| Formula | Symmetry | System | Functional | Remark | Result | experiment |
|---|---|---|---|---|---|---|
| W2MoSi5C8 | R3m | - | BEEF-vdW | - | density of states within about 0.4 eV of the Fermi energy 0.342 states/eV per atom | - |
| Sc8AsP5Te2 | Immm | - | GGA-PBEsol | - | formation energy from the elements -1.45 eV per atom | - |
| hcp Nb | P63/mmc | - | r²SCAN | - | mean atomic volume 18.5 A^3/atom | Nb (Im-3m): volume 17.98 Å³/atom (diffraction) |
| CuNi2Sn | Fm-3m | uniaxially strained by +1% along [110] | r²SCAN+SOC | - | mean atomic volume 12.9 A^3/atom | unstrained CuNi2Sn (Fm-3m): volume 13.05 Å³/atom (diffraction) |
| Al3Ga3N5P | Pmm2 | -1.5% [010] uniaxial strain, lateral dimensions fixed | r²SCAN-L | doubtful: the average over energy may be far from the value at the Fermi level itself, and can even change the other way | density of states within about 0.4 eV of the Fermi energy 0.032 states/eV per atom | - |
| C6H14N2 | P2_1/c | - | HSE06+D3 | - | mean atomic volume 7.6 A^3/atom | volume 8.18 Å³/atom (220 K, diffraction) |
| IInSe | P3m1 | in the InSeBr lattice | HSE06+D3 | - | me* 0.35 mₑ | - |
| MoFe3 | P63/mmc | - | PBEsol+SOC | - | density of states within about 0.2 eV of the Fermi energy 1.215 states/eV per atom; highest spin moment of any atom 0.404 Bohr magnetons; largest single-atom μ_orb (magnitude) 0.023 Bohr magnetons | - |
| AgLi3Lu4Te8 | P-3m1 | - | r²SCAN | - | formation energy from the elements -1.36 eV per atom | - |
| O6RaSb2 | P-31m | - | HSE | doubtful | hole conductivity effective mass (directional harmonic mean) 1.665 mₑ | - |
| TaPtTe5 | Cmcm | -3% biaxial strain in the (010) plane | r²SCAN+D3(BJ) | - | maximum first-shell bond length around tantalum 2.921 angstrom; out-of-plane strain ε⊥ for the (010) orientation 1.825 % | - |
| Al5As5InSb | P3m1 | - | PBE0 | - | calculated VBM–CBM gap 1.90 eV | - |
| FeTe | P6_3/mmc | - | GGA-PBEsol | - | formation energy from the elements -0.01 eV per atom | - |
| X2-O5Sc2Si | - | - | PET-MAD-S 1.6+D3(BJ) (machine-learned potential) | - | mean atomic volume 11.6 A^3/atom | - |
| AuBaBiS3 | P2_1/m | - | r²SCAN | - | mean atomic volume 25.5 A^3/atom | - |
| ScCsSe2 | R-3m | - | GGA-PBEsol | - | formation energy from the elements -1.61 eV per atom | - |
| AuBi3O6 | P2/m | - | LDA | doubtful: it includes the strain energy of another functional's geometry | formation energy from the elements -1.19 eV per atom | - |
| C3H6N8 | P-1 | under biaxial strain of +1% in the (001) plane | HSE06+D3(BJ) | doubtful | hole conductivity effective mass (directional harmonic mean) 2.840 mₑ | - |
| Ni7Sn | P-6m2 | under biaxial strain of -3.6% in the (0001) plane | r²SCAN | - | mean atomic volume 11.1 A^3/atom | - |
| InSiS3 | P-31m | - | MACE-MPA-0+D3(BJ) (machine-learned potential) | - | lowest zone-center optical phonon frequency (negative if imaginary) 47.51 1/cm | - |
| Cd2SnCuS4 | Imm2 | - | rev-vdW-DF2 | - | density of states within about 0.2 eV of the Fermi energy 0.329 states/eV per atom | - |
| AuO6ScSr2 | Fm-3m | 6 GPa | GGA-PBEsol | doubtful | hole conductivity effective mass (directional harmonic mean) 2.030 mₑ | - |
| In2GeTe4 | I-4m2 | - | LDA | - | density of states within about 0.2 eV of the Fermi energy 0.631 states/eV per atom | - |
| B8HfNb4Ta | C2/m | +2.25% (001) biaxial strain, out-of-plane dimension fixed | r²SCAN | - | mean nearest-neighbour distance 2.107 angstrom; smallest first-neighbour distance of tantalum 2.472 angstrom; maximum first-shell bond length around tantalum 2.536 angstrom | - |